Simulation summary

triclinic AlB3O6 in P1; r2SCAN meta-GGA; volume 8 Å³ per atom
Li2CrHO2 in P-3m1; r2SCAN meta-GGA; volume 9 Å³ per atom
tetragonal CuNi4O5 in I4/m; DFT (PBE); volume 9 Å³ per atom
orthorhombic LiRe2N4 in Pnnm; r2SCAN meta-GGA; volume 11 Å³ per atom
trigonal BiSeBr in P3m1; r2SCAN+rVV10; volume 32 Å³ per atom
FeClF2 in Cc; r2SCAN+U; volume 16 Å³ per atom
rhombohedral Mn4NCl5 in R3; r2SCAN+U+rVV10; volume 20 Å³ per atom
orthorhombic MnF4 in Cmce; r2SCAN+rVV10; volume 11 Å³ per atom
rhombohedral Ba2MnTiO6 in R-3m; r2SCAN meta-GGA; volume 13 Å³ per atom
MgVICl3 in P2/m; r2SCAN+U; volume 26 Å³ per atom
orthorhombic CrSi2 in Fddd; r2SCAN meta-GGA; volume 12 Å³ per atom [observed: CrSi2 (P6422): volume 12.02 Å³/atom (diffraction)]
Pd2As in P-62m; r2SCAN+rVV10; volume 15 Å³ per atom [observed: Pd2As (Cmc21): volume 14.98 Å³/atom (diffraction)]
monoclinic NaAuSeS in Cm; HSE06 hybrid DFT; volume 25 Å³ per atom
monoclinic Ba2CoSbO6 in C2/c; r2SCAN+U; volume 13 Å³ per atom
SrLuInBr6 in P-31c; DFT (PBE); volume 39 Å³ per atom
Cs2Pt3Se4 in Fmmm; DFT (PBE); volume 31 Å³ per atom
cubic PrMgZn4 in F-43m; r2SCAN meta-GGA; volume 19 Å³ per atom
tetragonal Cs4HfS4 in P-421c; DFT (PBE); volume 41 Å³ per atom
triclinic VBrOF6 in P-1; r2SCAN+D4; volume 16 Å³ per atom
tetragonal PbF4 in I4/mmm; r2SCAN+rVV10; volume 14 Å³ per atom [observed: volume 14.48 Å³/atom (diffraction)]
BaCa2Tl in I-4; r2SCAN+rVV10; volume 40 Å³ per atom
hexagonal LuB3O6 in P63/mmc; DFT (PBE); volume 15 Å³ per atom
HfCoH7 in F-43m; r2SCAN meta-GGA; volume 7 Å³ per atom
tetragonal ordered MgSe0.2S0.8 in I-4; r2SCANh; volume 23 Å³ per atom